## trigonal FeNiPBr (space group P3m1)
DFT (PBEsol) results
calculated E$_{g}$: 0.00 eV

## B1 ZnTe
DFT (PBE) results
D(E) averaged from about 0.2 eV below to about 0.2 eV above E$_{F}$: 0.510 states/eV per atom
mean Fermi velocity ⟨v$_{F}$⟩: 6.257 10⁵ m/s

## A15 V3Ir (space group Pm-3n)
DFT-LDA results
D(E) averaged from about 0.2 eV below to about 0.2 eV above E$_{F}$: 0.687 states/eV per atom

## orthorhombic ScAlNb$_{2}$O$_{8}$ (space group C222), +3.6% biaxial strain in the (010) plane
optB88-vdW results
calculated lowest direct bandgap: 1.794 eV

## tetragonal BePb$_{4}$SSe$_{4}$ (space group I4mm)
rev-vdW-DF2 results
volume: 26.8 Å3/atom

## tetragonal HfZr$_{3}$O$_{8}$ (space group P$\bar{4}$m2), +1.5% biaxial strain in the (001) plane
DFT (PBEsol) results
strain energy per atom: 8.455 meV/atom
average in-plane stress (tensile positive): 8.262 GPa

## TiNb2TaC4 (space group P2/m)
DFT (r2SCAN) results
formation energy from the elements: -0.83 eV/atom

## orthorhombic NbMo (space group Cmmm), +2.25% shear strain between [010] and [100]
DFT (PBE) results
remark: without LO-TO splitting
highest-frequency Γ mode without LO–TO splitting: 240 1/cm

## rhombohedral Ga$_{2}$Al$_{3}$As$_{4}$Bi (space group R3m)
DFT (PBE) results
ρ: 4.770 g/cc
mean NN distance: 2.511 angstrom
a-axis length: 4.149 angstrom
c: 51.08 angstrom
Bi-site bond length averaged over the 4 nearest neighbours: 2.690 angstrom

## NbNi3 (space group Pm-3m)
RPBE results
volume: 12.8 Å3/atom
experiment: NbNi3 (Pmmn): volume 12.44 Å³/atom (diffraction)

## GeCrTe$_{3}$, two-dimensional crystal
DFT (PBEsol) results
electron affinity: 4.69 eV

## trigonal WTaTe$_{4}$ (space group P$\bar{3}$m1)
rVV10 results
volume: 27.4 Å3/atom

## cubic Er$_{4}$FeNi$_{6}$Ga$_{6}$ (space group Im$\bar{3}$m)
DFT (PBE) results
volume: 16.6 Å3/atom

## TaWMo3P5 (space group P3m1)
DFT (PBEsol) results
volume: 14.4 Å3/atom

## monoclinic Bi$_{2}$ScIn$_{3}$N$_{6}$ (space group C2)
PET-MAD-S 1.6 (machine-learned potential) results
volume: 13.8 Å3/atom

## CsCl-type LiMg
DFT (PBE) results
volume: 20.1 Å3/atom